orthorhombic MgSiN2 in Pna21, Al substituting for Si, 12.5% Al | DFT-PBEsol (remark: doubtful: the moment doesn't fit the electron count, so bands are partly filled on this k-mesh) | calculated widest gap near the Fermi level 3.913 eV | calculated gap between filled and empty levels 0.000 eV [measured: undoped MgSiN2 (wurtzite-type superstructure, orthorhombic, Pna21): band gap 5.6 eV (powder, X-ray absorption and emission spectroscopy)]
monoclinic Sn2GeSiO8 in C2/m, monoclinic | DFT-PBEsol | mean electron effective mass 0.20 electron masses
trigonal lanthanum yttriate in P3m1, trigonal, neutral V_Y, supercell of 30 atoms | DFT-PBEsol | mean outward shift of the defect site's first shell of neighbours 0.222 Å | largest shift of a host atom 0.419 Å
monoclinic ordered Si2.5Ge0.5C2 in Cm, monoclinic, neutral V_Si (next to 2 C), supercell of 30 atoms | DFT-PBE | density of states within about 0.4 eV of the Fermi level 0.146 states/eV per atom
rhombohedral tetraaluminium tricarbide in R-3m, rhombohedral, (11-20) slab, t_film = 6.7 Å | DFT-HSE06 | calculated band gap 2.2 eV [measured: bulk Al4C3 (R-3m): band gap 2.3 eV (single crystal, optical absorption)]
cubic PtRbCsI6 in F-43m, cubic | DFT-PBEsol (remark: doubtful) | hole mass (harmonic mean over directions) 0.741 m_e
trigonal ordered Ge0.25Si0.75 in P3m1, trigonal, (11-20) slab, d_slab = 15.6 Å, hydrogen termination | DFT-r2SCAN | electron affinity 3.4 eV
rock-salt yttrium(III) nitride, (110) slab, t_film = 15.6 Å | DFT-PBE | work function 2.7 eV
tetragonal Bi2HfSrSb4 in P4/mmm, tetragonal | DFT (LDA) | formation energy -0.3 eV per atom
TiVO3 in R3c | DFT-PBE | net magnetic moment 0.3 μB per atom
Ga2CS in R3m, (11-20) surface, 7.0 Å film | PBE+D3(BJ) (remark: doubtful: it includes the strain energy of another functional's geometry) | surface energy 1.2 J/m²
TiTaRu2 in P4/mmm, (110) surface, 6.6 Å film | LDA (VWN) | density of states within about 0.2 eV of the Fermi level 0.781 states/eV per atom